{"compound": "chalcopyrite CuGaS2", "space_group": "I-42d", "method": "RPBE", "elastic constant C33 [GPa]": 96.1, "elastic constant C44 [GPa]": 47.0, "elastic constant C66 [GPa]": 47.3}
{"compound": "rutile SnO2", "space_group": "P42/mnm", "method": "PBE+D3", "remark": "of the electrons alone, at long wavelengths", "refractive index": 2.17, "birefringence": 0.0697, "experiment": "refractive index = 2 (at 589 nm), size of the birefringence = 0.097 (cassiterite (rutile), at 589 nm)"}
{"compound": "B2 MgAg", "space_group": "Pm-3m", "method": "rVV10", "isotropic shear modulus [GPa]": 27.7, "isotropic Young's modulus [GPa]": 72.8, "isotropic Poisson's ratio": 0.316, "elastic constant C11 [GPa]": 83.0, "elastic constant C12 [GPa]": 57.2, "elastic constant C13 [GPa]": 57.2, "experiment": "C11 = 83.8 GPa (beta', single crystal, 300 K), C12 = 57.65 GPa (beta', single crystal, 200 K)"}
{"compound": "type-I clathrate Cu3Ba4Ge20", "method": "HSE06+D3", "volume [Å³ per atom]": 21.7, "experiment": "volume = 22.53 Å³/atom (diffraction)"}
{"compound": "karrooite (Ti2MgO5)", "system": "using the r²SCAN-relaxed structure", "method": "AFQMC", "remark": "in a supercell of 16 atoms, carried to the infinite crystal by the RPA", "volume [Å³ per atom]": 11.3, "experiment": "volume = 11.37 Å³/atom (diffraction)"}
{"compound": "rhombohedral Bi2Te3", "space_group": "R-3m", "system": "on the r2SCAN+rVV10 structure", "method": "QSGW", "computed band gap [eV]": 0.95, "experiment": "band gap = 0.15 eV (rhombohedral tetradymite, spectroscopy)"}
{"compound": "benitoite (TiBaSi3O9)", "method": "B3LYP", "formation energy [eV per atom]": -3.21}
{"compound": "tetragonal CuBaSeF", "space_group": "P4/nmm", "method": "r2SCANh", "lattice constant a [Å]": 4.223, "lattice constant c [Å]": 9.165, "experiment": "a = 4.239, c = 9.122 Å"}
{"compound": "filled skutterudite Ru4CeSb12", "method": "HSEsol", "volume [Å³ per atom]": 22.9}
{"compound": "CsCl-type AuY", "system": "using the r²SCAN-relaxed structure", "method": "RPA", "formation energy [eV per atom]": -0.86}
{"compound": "layered perovskite Sr2RuO4", "space_group": "I4/mmm", "method": "LAK", "bulk modulus [GPa]": 142}
{"compound": "cubic Laves phase Al2La", "space_group": "Fd-3m", "method": "HSE06+D3", "formation energy [eV per atom]": -0.60, "experiment": "formation enthalpy = -36 kcal/mol (298 K)"}
{"compound": "hexagonal Mo3Fe2O8", "space_group": "P63mc", "method": "hybrid DFT (HSE06)", "formation energy [eV per atom]": -1.86}
{"compound": "cubic TiSrO3", "space_group": "Pm-3m", "system": "geometry optimized at the r²SCAN+rVV10 level", "method": "DFT (r2SCAN)", "remark": "of the electrons alone, at long wavelengths", "refractive index": 2.37, "birefringence": 0.000, "experiment": "refractive index = 2.38 (cubic perovskite, at 633 nm, 298 K); TiSrO3 (phase not stated): size of the birefringence = 0.0024 (single crystal, fully 18O-substituted, approximate low-temperature maximum, under 1.40 kV/cm along [110], rotating analyzer)"}
{"compound": "paraelectric SbSI", "system": "geometry optimized at the r²SCAN+rVV10 level", "method": "QSGW with the vertex", "computed band gap [eV]": 2.54, "experiment": "optical gap = 1.95 eV (paraelectric, 300 K, optical absorption edge)"}
{"compound": "trigonal BiTeI", "space_group": "P3m1", "method": "BEEF-vdW", "volume [Å³ per atom]": 43.4}
{"compound": "hexagonal In3Lu5", "space_group": "P63/mcm", "method": "r2SCAN+rVV10", "cohesive energy [eV per atom]": 4.31}
{"compound": "monoclinic B2S3", "space_group": "P21/c", "method": "BEEF-vdW", "volume [Å³ per atom]": 22.8, "experiment": "volume = 20.04 Å³/atom (diffraction)"}
{"compound": "cubic Pt2Ce", "space_group": "Fd-3m", "method": "r2SCAN+D3", "formation energy [eV per atom]": -1.11}
{"compound": "xenotime YPO4", "system": "using the r²SCAN-relaxed structure", "method": "CAM-B3LYP", "computed band gap [eV]": 11.20, "experiment": "optical gap = 8.55 eV (powder, 7 K, exciton peak in VUV luminescence excitation spectrum)"}
{"compound": "Na2W2O7", "space_group": "Cmce", "method": "HSE06, corrected for spin-orbit coupling", "computed band gap [eV]": 5.38}
{"compound": "B4C", "space_group": "Cm", "method": "BLYP", "bulk modulus [GPa]": 227, "experiment": "B4C (rhombohedral boron carbide, R-3m): bulk modulus = 243 GPa (single crystal, single-crystal synchrotron XRD in diamond anvil cell to 74 GPa)"}
{"compound": "hexagonal AlNiY", "space_group": "P-62m", "method": "DFT (r2SCAN)", "volume [Å³ per atom]": 18.0}
{"compound": "demicheleite-(Cl) (BiSCl)", "system": "geometry optimized at the r²SCAN+rVV10 level", "method": "DD-RSH-CAM with spin-orbit coupling", "computed band gap [eV]": 2.22, "experiment": "band gap = 1.89 eV (experimental value quoted from Springer Materials)"}
{"compound": "cubic Al", "space_group": "Fm-3m", "method": "rVV10", "elastic constant C33 [GPa]": 114, "elastic constant C44 [GPa]": 37.0, "elastic constant C66 [GPa]": 37.0, "experiment": "C44 = 28.5 GPa (single crystal, 293 K, ultrasonic)"}
{"compound": "orthorhombic Ba3P3O10Cl", "space_group": "Pca21", "method": "DFT (r2SCAN)", "formation energy [eV per atom]": -2.95}
{"compound": "chalcopyrite ZnGeP2", "space_group": "I-42d", "method": "revPBE", "highest phonon at Γ with LO-TO splitting [cm⁻¹]": 374}
{"compound": "bromellite (BeO)", "method": "DFT (r2SCAN)", "longitudinal speed of sound [km/s]": 12.2, "transverse speed of sound [km/s]": 7.42, "Debye temperature [K]": 1283, "experiment": "longitudinal speed of sound = 12.05 km/s (bromellite, polycrystal, 298 K, ultrasonic interferometry), transverse speed of sound = 7.279 km/s (wurtzite, 298 K, Hill average from single-crystal constants, ultrasonic pulse), Debye temperature = 1173 K"}
{"compound": "hexagonal ZnCaOS", "space_group": "P63mc", "system": "using the r²SCAN-relaxed structure", "method": "HSE06 with spin-orbit coupling", "computed least direct gap [eV]": 4.02, "experiment": "band gap = 4.27 eV (powder, diffuse reflectance)"}
{"compound": "beta-FeSe", "space_group": "P4/nmm", "method": "r2SCAN+D4", "longitudinal speed of sound [km/s]": 3.06, "transverse speed of sound [km/s]": 1.83, "Debye temperature [K]": 205, "experiment": "Debye temperature = 210 K (calorimetric, specific heat)"}
{"compound": "cubic VTl3S4", "space_group": "I-43m", "method": "revPBE", "lattice constant a [Å]": 7.844, "experiment": "a = 7.497 Å (cubic)"}
{"compound": "LaAl", "space_group": "Cmcm", "method": "DFT-PBE", "lattice constant a [Å]": 9.479, "lattice constant b [Å]": 7.769, "lattice constant c [Å]": 5.767}